DFT results

- hexagonal Ca6VN5 (P63/mcm): r²SCAN average on-site harmonic force constant for calcium 118 N/m, average on-site harmonic force constant for vanadium 491 N/m, average on-site harmonic force constant for nitrogen 162 N/m
- orthorhombic BaSr3S4 (Cmmm), absolute temperature 300 K: r2SCAN+rVV10 median phonon MFP for thermal transport 68 nm, median vg (heat carriers) 2.4 km/s, median heat-carrier lifetime 24 ps
- monoclinic Nd3Si2O8Cl (C2/c): r²SCAN root-mean-square displacement of Nd along one axis at 298 K 0.072 Å, root-mean-square displacement of Si along one axis at 298 K 0.066 Å, root-mean-square displacement of O along one axis at 298 K 0.086 Å, root-mean-square displacement of Cl along one axis at 298 K 0.160 Å
- triclinic LiH4IO6·H2O (P-1): r2SCAN and r2SCAN+rVV10 static dielectric constant κ 6
- Be3Mn4Si3O12Se (P-43n): r2SCAN+U average frequency weighted by the Be partial VDOS 669 cm⁻¹, average frequency weighted by the Mn partial VDOS 189 cm⁻¹, average frequency weighted by the Si partial VDOS 595 cm⁻¹, average frequency weighted by the O partial VDOS 517 cm⁻¹, average frequency weighted by the Se partial VDOS 143 cm⁻¹
- trigonal BaBi2O6 (P-31m): r²SCAN fixed-lattice dE_VBM/dT at 300 K 0.58 meV/K, zero-point shift ΔE_VBM without lattice expansion 245 meV, electron–phonon renormalisation of the valence band maximum at 300 K with fixed lattice parameters 358 meV
- hexagonal Ca3Ir(CN)3 (P63/m), p-type carriers: r2SCAN + spin-orbit coupling (remark: The undoped crystal's own electrons and holes change the coefficient by 10 μV/K or more up to 10¹⁸ per cm³ at 600 K and up to 10¹⁹ at 900 K, and the second set's often at heavier doping and lower temperature too. Those values, of which some even have their sign reversed, hang on the gap, and on giving electrons and holes the same relaxation time. r2SCAN usually makes a gap too narrow. HSE06 gives these bands a gap of 1.43 eV) Seebeck coefficient α for a doping density of 1e+18/cm³ at 600 K 793 μV K⁻¹, Seebeck coefficient α for a doping density of 1e+19/cm³ at 600 K 608 μV K⁻¹, Seebeck coefficient α for a doping density of 1e+20/cm³ at 600 K 409 μV K⁻¹, Seebeck coefficient α for a doping density of 1e+21/cm³ at 600 K 208 μV K⁻¹
- tetragonal Ag2MgSnSe4 (I-4): r2SCAN+rVV10 and r2SCAN strongest infrared line wavenumber 284 cm⁻¹, band strength A of the most intense IR absorption 409 km/mol, IR intensity summed over all modes 1313 km/mol, highest polar longitudinal optical phonon frequency 298 cm⁻¹
- tetragonal Rb2ScSi4O10F (I4/m), absolute temperature 600 K: r²SCAN a-axis phonon thermal conductivity κph 1.3 W m-1 K-1, b-axis lattice thermal conductivity 1.3 W m-1 K-1, phonon thermal conductivity parallel to c 1.5 W m-1 K-1
- rhombohedral Ba2Ta15O32 (R-3): r²SCAN average on-site harmonic force constant for barium 50 N/m, average on-site harmonic force constant for tantalum 441 N/m, average on-site harmonic force constant for oxygen 216 N/m
- L12 NbRu3 (Pm-3m): r²SCAN direction-averaged coefficient of linear thermal expansion (CLTE) at 300 K 8.3 ppm/K, average linear CTE (300–1000 K) 8.8 ppm/K, full-QHA average linear expansion coefficient α at 300 K 8.8 ppm/K, electronic contribution to the CTE 0.1 ppm/K, Grüneisen parameter γ at 300 K 2.52, (∂P/∂T)_V at 300 K 7.1 MPa/K
- cubic PdSnS (P213), absolute temperature 300 K: r²SCAN median phonon MFP for thermal transport 150 nm, median vg (heat carriers) 2.3 km/s, median heat-carrier lifetime 62 ps
- triclinic BaCa2Si3O9 (P-1): r²SCAN conduction-band Fröhlich electron–phonon coupling constant 2.90, electron polaron stabilization energy 155 meV, electron polaron mass 0.83 m_e, average LO phonon energy 51 meV
- monoclinic CsCr5S8 (C2/m): r²SCAN volume per atom 19 A^3/atom [measured: volume = 18.73 Å³/atom (diffraction)]
- monoclinic TiGe2O6 (C2/c), CB electrons: HSE06 + spin-orbit coupling Seebeck coefficient α for a doping density of 1e+18/cm³ at 600 K -743 μV K⁻¹, Seebeck coefficient α for a doping density of 1e+19/cm³ at 600 K -545 μV K⁻¹, Seebeck coefficient α for a doping density of 1e+20/cm³ at 600 K -348 μV K⁻¹, Seebeck coefficient α for a doping density of 1e+21/cm³ at 600 K -167 μV K⁻¹
- Ga2TeS2 (Cc), at 600 K: r2SCAN+rVV10 cubic force at classical thermal amplitudes (% of harmonic) 25, percent of heat-carrying phonon scattering due to four-phonon processes 25, off-diagonal contribution to lattice thermal conductivity in percent 7
- monoclinic niobium diarsenide (C2/m), CB electrons: HSE06 + spin-orbit coupling maximum PF/τ at 300 K 11 ×10¹⁰ W/(m K² s), maximum PF/τ at 600 K 30 ×10¹⁰ W/(m K² s), maximum PF/τ at 900 K 44 ×10¹⁰ W/(m K² s)
- orthorhombic vanadium dioxide (Pnma): r2SCAN+U and HSE06 static dielectric constant κ 7 [measured: VO2 (monoclinic, P21/c): static permittivity = 30 (low-temperature insulating phase, approximate)]
- monoclinic GST (Cm): HSE06 + spin-orbit coupling Seebeck coefficient S of the undoped material at 300 K along the principal axis of lowest conductivity 20 μV K⁻¹, Seebeck coefficient S of the undoped material at 600 K along the principal axis of lowest conductivity 66 μV K⁻¹, Seebeck coefficient S of the undoped material at 900 K along the principal axis of lowest conductivity 98 μV K⁻¹
- Pb2TmSbO6 (R-3): r²SCAN highest polar longitudinal optical phonon frequency 683 cm⁻¹
- monoclinic LiCu2BP2O8(OH)2 (C2/c): r²SCAN root-mean-square displacement of Li along one axis at 0 K 0.099 Å, root-mean-square displacement of Cu along one axis at 0 K 0.043 Å, root-mean-square displacement of H along one axis at 0 K 0.149 Å, root-mean-square displacement of B along one axis at 0 K 0.053 Å, root-mean-square displacement of P along one axis at 0 K 0.040 Å, root-mean-square displacement of O along one axis at 0 K 0.057 Å
- orthorhombic LaPdIn4 (Cmcm): r²SCAN phonon energy at 50% accumulation of the 77 K electrical resistivity 8.6 meV
- L12 LaPb3: r²SCAN temperature coefficient of resistance (TCR) at 300 K 0.34 % per K, electrical resistivity at 77 K 5.6 μΩ·cm, resistivity of a 8 nm nanowire along the most favorable of the three axes at 300 K 38 μΩ·cm, current-weighted electron mean free path at 300 K 4.9 nm, Drude lifetime τD at T = 300 K 4.6 fs, electronic heat conductivity λe at 300 K by the Wiedemann–Franz–Lorenz law 31 W m-1 K-1
- Tb2Te4O11 (C2/c), at 300 K: r²SCAN cubic force at classical thermal amplitudes (% of harmonic) 15, percent of heat-carrying phonon scattering due to four-phonon processes 9, off-diagonal contribution to lattice thermal conductivity in percent 17